When TiS2 (P-3m1) is calculated with DFT (LDA), the density of states within about 0.2 eV of the Fermi energy is 0.210 states/eV per atom, the avg. Fermi velocity vF is 3.583 10⁵ m/s, the G_VRH is 38.87 GPa, the Hill-averaged Young's modulus is 93.22 GPa and the Poisson's ratio (Hill) is 0.199.
We ran DFT (PBE) on Ba2 O6 Ta1 Zr1 (#123) (-2% uniaxial strain along [100]) and found that its density of states within about 0.2 eV of the Fermi energy is 0.196 states/eV per atom, its strain-induced change in total energy is 5.529 meV per atom and its longitudinal stress in uniaxial tension (+) or compression (−) is -6.118 GPa.
We ran PET-MAD-S 1.6 (machine-learned potential) on Cu2S (I41/amd) (+0.75% biaxial strain in the (001) plane) and found that its atomic volume is 15.2 Å^3/atom. Measurements on unstrained Cu2S (P43212) find a volume of 15.02 Å³/atom (diffraction).
When Ag2Se (P212121) is calculated with DFT (PBEsol), the atomic volume is 19.1 Å^3/atom. In experiments on it, the volume is 19.80 Å³/atom (diffraction).
When Ca1 O3 W1 (#221) is calculated with PET-OMAD-S (machine-learned potential), the atomic volume is 12.2 Å^3/atom.
When h-BN (-1.6% uniaxial strain along [1-100]) is calculated with DFT (LDA), the atomic volume is 8.7 Å^3/atom. When unstrained BN (P63/mmc) is measured, the volume is 9.04 Å³/atom (diffraction).
When Hf5 N6 Nb1 (#12) is calculated with DFT (PBE), the min. Nb–1NN distance is 2.290 Å and the longest Nb–X distance (X = first-shell neighbor) is 2.317 Å.
We ran GFN1-xTB (tight binding) on Mo1 Nb1 S1 Se3 (#156) (+3% biaxial strain in the (0001) plane) and found that its D(EF) is 1.246 states/eV per atom, its strain-induced change in total energy is 14.30 meV per atom and its average in-plane stress (tensile positive) is 3.896 GPa.